Formula  Symmetry  Case  Functional  Remark  Result  lab value
Ti3In  #221  -  LDA  -  volume per atom 17 Å³/atom  -
Ga6AlN3As4  #160  (0001) biaxial strain, ε = +2%  PBEsol  -  energy difference ΔE with respect to the unstrained lattice 7.342 meV atom⁻¹; mean biaxial stress (tension positive) 3.251 GPa  -
Na2CaSnO4  #12  (010) biaxial strain, ε = +0.8%  PET-OMAD-S (machine-learned potential)  -  energy difference ΔE with respect to the unstrained lattice 0.816 meV atom⁻¹; mean biaxial stress (tension positive) 1.278 GPa  -
ScAlO3  R32  at 8 GPa  revPBE  -  volume per atom 10 Å³/atom  ScAlO3 (Pnma) at ambient pressure: volume = 9.30 Å³/atom (293 K, diffraction)
delafossite ScCuO2  #166  at a pressure of 4.5 GPa  PBEsol  without LO-TO splitting  top zone-centre optical mode 717 cm^-1  -
Cs2Zn3N2Se  #191  at a pressure of 4.5 GPa  PBE  -  (V − V0)/V0 -14.56 %  -
Ga2SeS  #156  -  LDA  -  calculated electronic band gap 0.8 eV  -
chromium nitride  #139  -  HSE03  -  net spin moment 0.0 μB/atom  -
SnGeS2Te2  Pm  at 3 GPa  r2SCAN+D3(BJ)  doubtful: it relaxed to a cell whose proportions differ from the given one's by over 8%  volume per atom 24 Å³/atom  -
Mo2Ni  #225  -  EAM (force field)  doubtful: the cell is unstable against strain in DFT  Hill shear modulus 36.30 GPa; Young's modulus (Voigt–Reuss–Hill average) 100.6 GPa; C11 204.9 GPa; C12 118.6 GPa; C44 32.31 GPa; Poisson's ratio νH in the Hill approximation 0.386  -
β-zinc pyrovanadate  #12  -  MACE-MPA-0+D3(BJ) (machine-learned potential)  -  volume per atom 12 Å³/atom  volume = 12.71 Å³/atom (diffraction)
Ba2MnFeO6  #123  -  SevenNet-0 (machine-learned potential)  -  Hill shear modulus 56.74 GPa; Young's modulus (Voigt–Reuss–Hill average) 147.9 GPa; C11 170.8 GPa; C12 97.99 GPa; C13 102.5 GPa; C33 182.2 GPa  -